Simulation summary

Experiment gives CdGeP2 (I-42d) a refractive index of 3.15 (chalcopyrite, at 10600 nm) and a size of the birefringence of 0.0135 (at 2100 nm, optically positive, prism). At the HSE06+D3 level, CdGeP2 chalcopyrite (remark: of the electrons alone, at long wavelengths) shows a refractive index (RI) of 3.11 and a Δn of 0.00168. In experiments on SrO (Fm-3m), the band gap is 5.8 eV. According to HISS, rock-salt SrO [Fm-3m] (on the r2SCAN structure) has a calculated energy band gap of 5.56 eV. At the BLYP level, Cs2MgSn3Se8 [P2_12_12_1] (remark: it relaxed far from the starting structure) shows a formation energy from the elements of -0.79 eV per atom. According to r2SCAN, BaAg2SnS4 [I222] has a calculated minimum direct band gap of 1.31 eV.